Simulation summary

## BiCrTeO6 (P-31c, #163)
r2SCAN+U results
formation energy: -1.65 eV/atom

## CsGaHP3O10 (C2)
r2SCAN results
electronic part of the relative permittivity at the r²SCAN level: 2.41

## Sr2VH2O2 (I4/mmm, #139)
r2SCAN linear response, Monte Carlo results
T_N (linear response): 245 K

## TlCu2Te2 (I4/mmm, #139)
HSEsol results
formation energy: -0.22 eV/atom
measured: formation enthalpy -92.1 kJ/mol, or -0.191 eV per atom (at 298 K, by electromotive force measurements)

## CoAuF6 (I4/m, #87)
r2SCAN+U results
formation energy: -1.60 eV/atom

## LiMgH2(BH4) (C2)
r2SCAN results
magnetization M: 0.00 Bohr magnetons per atom

## Li2CaSiS4 (I-42m)
HSE06 results
calculated bandgap energy: 3.70 eV

## beryllium fluoride (I4/mcm, #140)
r2SCAN+rVV10 results
magnetization M: 0.00 Bohr magnetons per atom